spinel Sc2CdS4 by r²SCAN+D3 -> formation energy -1.84 eV per atom
natrotantite (Ta4Na2O11) by revPBE+D3 -> formation energy -2.66 eV per atom
Cu3Ba2O4Cl2 (I4/mmm) by revTPSS -> magnetic moment 0.07 μB per atom
Cu2ZnSnSe4 (I-42m) by PBE0 -> formation energy -0.53 eV per atom; vs lab value: Cu2ZnSnSe4 (I-4): formation enthalpy = -392 kJ/mol (calorimetry of direct synthesis from the elements)
ZnSO4·7H2O (P212121) by optB86b-vdW -> isotropic shear modulus 11.6 GPa, isotropic Young's modulus 30.7 GPa, isotropic Poisson's ratio 0.324, elastic constant C11 41.4 GPa, elastic constant C12 23.9 GPa, elastic constant C13 23.6 GPa
Heusler SnMnRh2 (Fm-3m) by r²SCAN0 -> lattice constant a 6.235 Å; vs lab value: a = 6.252 Å (L21, 298 K)
Ta2K3AsS11 (Cc) by DFT-PBEsol -> lattice constant a 14.269 Å, lattice constant b 12.525 Å, lattice constant c 9.357 Å, cell angle β 99.41 degrees
rutile TiO2 by DFT-HSE06 -> elastic constant C33 541 GPa, elastic constant C44 133 GPa, elastic constant C66 243 GPa; vs lab value: C33 = 484 GPa (rutile, single crystal, 298 K, adiabatic), C44 = 120 GPa (rutile, single crystal), C66 = 192 GPa